Simulation summary

We ran hybrid DFT (HSE06) on rhombohedral NiGeF6 (space group R-3) and found that its theoretical band gap is 6.38 eV.
We ran r2SCAN+rVV10 on monoclinic H3O2 (space group C2/c) and found that its theoretical band gap is 4.43 eV.
Experimentally, ScN (Fm-3m) has a band gap of 0.9 eV. When rock-salt ScN (space group Fm-3m) is calculated with GW (G₀W₀@r2SCAN), the theoretical band gap is 1.09 eV.
We ran DFT (r2SCAN) on Mn2Ga2Ge (space group C2/m) and found that its theoretical band gap is 0.00 eV.
Experiment gives CuSbSe2 (Pnma) a band gap of 1.04 eV (powder, diffuse reflectance). We ran hybrid DFT (HSE06) on chalcostibite-type CuSbSe2 and found that its theoretical band gap is 1.21 eV.
When monoclinic AgLaTe2 (space group P21/c) is calculated with TASK, the theoretical band gap is 1.51 eV.
We ran HSE06+D3 on tetragonal SnHgAg2Te4 (space group I-42m) and found that its theoretical band gap is 0.38 eV.
When monoclinic In5TlS8 (space group Cm) is calculated with r2SCAN+rVV10, the theoretical band gap is 2.12 eV.
When otavite (CdCO3) is calculated with hybrid DFT (HSE06), the theoretical band gap is 4.71 eV.
We ran DFT (r2SCAN) on monoclinic TaMnLaCaO6 (space group Pc) and found that its theoretical band gap is 2.28 eV.
When trigonal NbHf2C3 (space group P-3m1) is calculated with DFT (r2SCAN), the theoretical band gap is 0.00 eV.
When tetragonal Cd3Au2 (space group I4/mmm) is calculated with DFT (r2SCAN), the theoretical band gap is 0.00 eV.
Experimentally, MgGeP2 (sphalerite, F-43m) has a band gap of 2.0 eV. We ran hybrid DFT (HSE06) on MgGeP2 (space group I-42d) and found that its theoretical band gap is 2.11 eV.
We ran r2SCANh on monoclinic MgCu2SiSe2S2 (space group C2) and found that its theoretical band gap is 2.53 eV.
We ran DFT (r2SCAN) on monoclinic BaTeO4 (space group P21/c) (ISPIN = 1) and found that its theoretical band gap is 3.13 eV.
We ran hybrid DFT (HSE06) on orthorhombic ZrBaTe3 (space group Pnma) and found that its theoretical band gap is 0.31 eV.
When hexagonal Al2Ag3Na (space group P6/mmm) is calculated with DFT (r2SCAN), the theoretical band gap is 0.00 eV.
In experiments on TiSrO3 (perovskite), the band gap is 3.2 eV (indirect, approximate). When orthorhombic TiSrO3 (space group Amm2) is calculated with DFT (r2SCAN), the theoretical band gap is 2.35 eV.
When orthorhombic MgCaBaP2 (space group Cmc21) is calculated with hybrid DFT (HSE06), the theoretical band gap is 1.44 eV.
When Sr3GeBr2 (space group C2/m) is calculated with hybrid DFT (HSE06), the theoretical band gap is 0.64 eV.
When MgTe2O5 (space group Pbcn) is calculated with r2SCANh, the theoretical band gap is 3.38 eV.
We ran r2SCANh on monoclinic NbSr3O6 (space group P21/c) and found that its theoretical band gap is 0.35 eV.
When pyrochlore Mn2Lu2O7 is calculated with hybrid DFT (HSE06), the theoretical band gap is 2.79 eV.
When Sr2H2Te (space group P-3m1) is calculated with hybrid DFT (HSE06), the theoretical band gap is 2.31 eV.
When GaNbO4 (space group C2/m) is calculated with hybrid DFT (HSE06), the theoretical band gap is 5.22 eV.
As measured, SnZnO3 (R-3) has a band gap of 3.7 eV (powder, optical absorption). When ilmenite-type SnZnO3 is calculated with r2SCAN+U, the theoretical band gap is 2.20 eV.
We ran DFT (PBEsol) on trigonal Al2GaNi2 (space group P-3m1) and found that its theoretical band gap is 0.00 eV.
When tetragonal VMnMg30O32 (space group P4/mmm) is calculated with r2SCAN+U, the theoretical band gap is 2.54 eV.
Measurements on NbLiO3 (R3c) find an optical gap of 3.78 eV (single crystal, indirect, non-reduced crystal, optical absorption). We ran DD-r2SCANH with spin-orbit coupling on ferroelectric NbLiO3 and found that its theoretical band gap is 5.68 eV.
In experiments on Ti4BaO9 (Pmmn), the band gap is 3.7 eV. When orthorhombic Ti4BaO9 (space group Pmmn) is calculated with an optimally tuned hybrid with spin-orbit coupling, the theoretical band gap is 4.80 eV.
In experiments on V4O7 (P-1), the band gap is 0.15 eV. We ran hybrid DFT (HSE06) on V4O7 (space group P-1) and found that its theoretical band gap is 0.90 eV.
Measurements on RuSb2 (Pnnm) find a band gap of 0.3 eV (powder, 300 K, thermal activation of conductivity). We ran hybrid DFT (HSE06) on marcasite-type RuSb2 (space group Pnnm) and found that its theoretical band gap is 0.49 eV.